Simulation summary

formula, space group, system, theory, remark, result, measured
tetragonal Pd₂CuGa, P4/mmm, (001) in-plane biaxial strain of -0.8%, SCAN, -, D(E) averaged from about 0.2 eV below to about 0.2 eV above EF 0.182 states/eV per atom; average vF 6.192 10⁵ m/s, -
AlB2-type ZrB₂, -, uniaxially strained by -1% along [11̄00], PBEsol, -, D(E) averaged from about 0.2 eV below to about 0.2 eV above EF 0.106 states/eV per atom; strain-induced change in total energy 1.744 meV/atom; uniaxial stress (tension positive) -5.646 GPa, -
orthorhombic Hf₄InGa, Cmmm, uniaxially strained by +2.4% along [010], PBEsol, -, D(E) averaged from about 0.2 eV below to about 0.2 eV above EF 0.424 states/eV per atom; strain-induced change in total energy 1.342 meV/atom; uniaxial stress (tension positive) 0.781 GPa, -
fct CoPt, -, [100]–[001] shear strain: +3.38%, rSCAN, -, D(E) averaged from about 0.2 eV below to about 0.2 eV above EF 0.786 states/eV per atom; average vF 4.400 10⁵ m/s; spin polarisation in the vicinity of the Fermi level -65.52 %; max. atomic spin moment ms 2.232 Bohr magnetons, "CoPt (P4/mmm): ordered moment = 1.7 μB (for Co, on a powder)"
rhombohedral AlBi₂Se₄, R3̄m, same cell size and shape as InBi₂Se₄, r²SCAN, -, D(E) averaged from about 0.2 eV below to about 0.2 eV above EF 0.538 states/eV per atom, -
CaAg2Si2, I4/mmm, "+2.4% biaxial strain in the (100) plane, other dimensions held", OFR2, -, D(E) averaged from about 0.2 eV below to about 0.2 eV above EF 0.299 states/eV per atom, -
orthorhombic LaPt₂P, Cmmm, -, HSE06, -, D(E) averaged from about 0.2 eV below to about 0.2 eV above EF 0.381 states/eV per atom, -
hexagonal Ti₂Sb, P6₃/mmc, -, MS1, -, D(E) averaged from about 0.2 eV below to about 0.2 eV above EF 1.181 states/eV per atom, -
tetragonal MoRuCu, I4mm, -, r2SCAN+rVV10, -, D(E) averaged from about 0.2 eV below to about 0.2 eV above EF 0.872 states/eV per atom; average vF 2.604 10⁵ m/s, -
CoWP2, P63/mmc, -, SOGGA11, -, D(E) averaged from about 0.2 eV below to about 0.2 eV above EF 0.533 states/eV per atom, -
orthorhombic Hf₂ZrCo, Cmc2₁, "under uniaxial strain of -2.4% in the [100] direction, other dimensions fixed", PBEsol, -, D(E) averaged from about 0.2 eV below to about 0.2 eV above EF 1.066 states/eV per atom; strain-induced change in total energy 6.240 meV/atom; uniaxial stress (tension positive) -4.810 GPa, -
tetragonal TaV₅Rh₂, P4̄m2, (001) in-plane biaxial strain of +1%, PBEsol, "doubtful: the average over energy may be far from the value at the Fermi level itself, and can even change the other way", D(E) averaged from about 0.2 eV below to about 0.2 eV above EF 0.823 states/eV per atom, -
orthorhombic TiNbMo₅, Fmm2, uniaxially strained by +0.5% along [010], r²SCAN, -, D(E) averaged from about 0.2 eV below to about 0.2 eV above EF 0.794 states/eV per atom; strain-induced change in total energy 0.253 meV/atom; uniaxial stress (tension positive) 1.171 GPa, -
hexagonal Ni₃N, -, "under uniaxial strain of -3% in the [112̄0] direction, other dimensions fixed", PBEsol, -, D(E) averaged from about 0.2 eV below to about 0.2 eV above EF 0.568 states/eV per atom; strain-induced change in total energy 9.490 meV/atom; uniaxial stress (tension positive) -10.96 GPa, -
hexagonal LaNiCd, P6̄2m, same cell size and shape as LaNiIn, r²SCAN, -, D(E) averaged from about 0.2 eV below to about 0.2 eV above EF 0.704 states/eV per atom, -
Ta2Mo5, I4/mmm, -, LDA, -, D(E) averaged from about 0.2 eV below to about 0.2 eV above EF 0.509 states/eV per atom, -